Computed values

Compound	Symmetry	Case	Functional	Volume [Å³ per atom]	experiment
GaAlBSb3	Cm	-	r²SCAN	25.5	-
tetragonal SnMg4SiO8	I-4, tetragonal	-	rigid-ion Morse (force field)	12.7	-
trigonal GaInAs2	P3m1, trigonal	-	PET-OMAD-S (machine-learned potential)	25.5	-
tetragonal PdCa2	I4/mmm, tetragonal	-	PBEsol	27.3	-
zircon-type VLuO4	-	+2.4% uniaxial strain parallel to [001]	PBEsol	12.8	unstrained VLuO4 (I41/amd): volume 12.80 Å³/atom (298 K, diffraction)
tetragonal VNbCo2	P4/mmm, tetragonal	-	PET-OMat-S (machine-learned potential)	13.0	-
orthorhombic Au4TiMg	Cmmm, orthorhombic	-	HSE06	17.0	-
NiZrGe half-Heusler	-	-	PBEsol	16.4	-
NiPtSn2	P-3m1	-	HSE06	18.5	-
orthorhombic CuPd2Fe	Fmmm, orthorhombic	-	HSE06	13.7	-
orthorhombic SnSc2N3	Immm, orthorhombic	-	PBEsol	12.1	-
monoclinic GaCuO2	C2/m, monoclinic	-	PBEsol	10.9	GaCuO2 (R-3m): volume 11.32 Å³/atom (diffraction)
monoclinic AgMgS2O6	C2/m, monoclinic	-	r²SCAN	13.3	-
rhombohedral HfMgN2	R-3m, rhombohedral	-	HSE06	11.1	-
Ti2RuSi2	Immm	-0.8% biaxial strain in the (001) plane	TM	14.4	-
tetragonal InRuSc2	P4/mmm, tetragonal	at 1.5 GPa	HSE06	19.1	InRuSc2 (P4/mmm) at ambient pressure: volume 19.23 Å³/atom (293 K, diffraction)
Sr2Cu3AgTe4	C222	-	PET-OMat-S (machine-learned potential)	25.5	-
orthorhombic GeSi5C2	Pmm2, orthorhombic	+1.2% uniaxial strain parallel to [100]	r²SCAN	15.0	-
monoclinic TiHf2SSe5	Cm, monoclinic	-	r²SCAN+D3(BJ)	23.7	-
Cd3Hg2Te5	I-4m2	-	HSE06	35.3	-
cubic GaYF6	Fm-3m, cubic	under biaxial strain of -2% in the (001) plane	PBEsol	16.1	-
tetragonal Zn2RhSc3	P4/mmm, tetragonal	-	SG4	17.5	-
Ba2ScSbO6	Fm-3m	-	vdW-DF3-opt1	13.9	-
monoclinic AlAg	P2/m, monoclinic	-	MACE-MPA-0 (machine-learned potential)	16.7	AlAg (R-3m): volume 17.18 Å³/atom (diffraction)